Calculated properties

PBEsol run on cubic Fr2TlAlF6 (francium thallium aluminum fluoride) [#225] finished: theoretical largest eigenvalue gap in the neighborhood of the Fermi level = 5.411 eV, theoretical energy of the lowest unoccupied state relative to the highest occupied state = 5.411 eV
HISS run on monoclinic YCuW2O8 (yttrium copper tungsten oxide) [#13], titanium atom occupying an yttrium lattice site, 1/4 substitution finished: theoretical largest eigenvalue gap in the neighborhood of the Fermi level = 2.931 eV, theoretical energy of the lowest unoccupied state relative to the highest occupied state = 2.931 eV, total magnetic moment per cell = 1 Bohr magnetons, maximum local spin moment = 0.789 Bohr magnetons
B1WC run on orthorhombic LiCNS [#62], neutral sulfur vacancy, supercell size: 32 atoms finished: theoretical largest eigenvalue gap in the neighborhood of the Fermi level = 4.721 eV, theoretical energy of the lowest unoccupied state relative to the highest occupied state = 4.721 eV
r2SCAN run on orthorhombic CdZn6O7 (cadmium zinc oxide) [#44], copper atom occupying a zinc lattice site (site 3 of 3), 1/12 substitution finished: theoretical largest eigenvalue gap in the neighborhood of the Fermi level = 0.285 eV, theoretical energy of the lowest unoccupied state relative to the highest occupied state = 0.285 eV
HSE06 run on monoclinic MgCdZnO3 (magnesium cadmium zinc oxide) [#12], indium atom occupying a cadmium lattice site, 25% In-doped finished: theoretical largest eigenvalue gap in the neighborhood of the Fermi level = 1.497 eV, theoretical energy of the lowest unoccupied state relative to the highest occupied state = 0.000 eV
HSE06 run on monoclinic ordered Mg0.5Cd0.5Se0.25Te0.75 [#5] finished: theoretical largest eigenvalue gap in the neighborhood of the Fermi level = 2.015 eV, theoretical energy of the lowest unoccupied state relative to the highest occupied state = 2.015 eV
LDA run on W2S3Se [P1] finished: theoretical largest eigenvalue gap in the neighborhood of the Fermi level = 0.971 eV, theoretical energy of the lowest unoccupied state relative to the highest occupied state = 0.971 eV
HSE06 run on monoclinic CdSn3O4 (cadmium tin oxide) [#11], neutral oxygen vacancy (site 4 of 4), supercell size: 32 atoms finished: theoretical largest eigenvalue gap in the neighborhood of the Fermi level = 0.248 eV, theoretical energy of the lowest unoccupied state relative to the highest occupied state = 0.248 eV
PBEsol+D3(BJ) run on tetragonal ordered In0.125Ga0.5Al0.375P [#111], antimony atom occupying a phosphorus lattice site (next to 1 Al, 2 Ga and 1 In), 1/16 substitution finished: theoretical largest eigenvalue gap in the neighborhood of the Fermi level = 1.082 eV, theoretical energy of the lowest unoccupied state relative to the highest occupied state = 1.082 eV
HSE06 run on ScF3 [Pm-3m], Sn substituting for Sc, 1 in 8 finished: theoretical largest eigenvalue gap in the neighborhood of the Fermi level = 4.741 eV, theoretical energy of the lowest unoccupied state relative to the highest occupied state = 0.949 eV, total magnetic moment per cell = 1 Bohr magnetons, maximum local spin moment = 0.293 Bohr magnetons
optB88-vdW run on monoclinic InGaAlAs3 (indium gallium aluminum arsenide) [#5] finished: theoretical largest eigenvalue gap in the neighborhood of the Fermi level = 0.496 eV, theoretical energy of the lowest unoccupied state relative to the highest occupied state = 0.496 eV
TASK run on hexagonal YGaO3 [P63cm], Lu substituting for Y (site 1 of 2), 1 in 6 finished: theoretical largest eigenvalue gap in the neighborhood of the Fermi level = 4.591 eV, theoretical energy of the lowest unoccupied state relative to the highest occupied state = 4.591 eV
r2SCAN run on orthorhombic Ag2GeS3 [#36] finished: theoretical largest eigenvalue gap in the neighborhood of the Fermi level = 0.939 eV, theoretical energy of the lowest unoccupied state relative to the highest occupied state = 0.939 eV [experiment: optical gap = 2.04 eV (extrapolated as for an indirect gap, at an unstated temperature, by diffuse reflectance, on a polycrystalline sample)]
r2SCAN run on trigonal ordered Mg2Sn0.5Si0.5O4 [#156], neutral oxygen vacancy (site 4 of 4), supercell size: 42 atoms finished: theoretical largest eigenvalue gap in the neighborhood of the Fermi level = 2.709 eV, theoretical energy of the lowest unoccupied state relative to the highest occupied state = 2.709 eV
DD-r2SCANH run on NaAgF2 [P63/mmc], neutral Ag vacancy, 32-atom cell (remark: doubtful) finished: theoretical largest eigenvalue gap in the neighborhood of the Fermi level = 3.197 eV
HSE06 run on brownmillerite dicalcium aluminate, palladium atom occupying a calcium lattice site, 12.5% Pd-doped finished: theoretical largest eigenvalue gap in the neighborhood of the Fermi level = 2.746 eV, theoretical energy of the lowest unoccupied state relative to the highest occupied state = 2.746 eV, total magnetic moment per cell = 2 Bohr magnetons, maximum local spin moment = 1.366 Bohr magnetons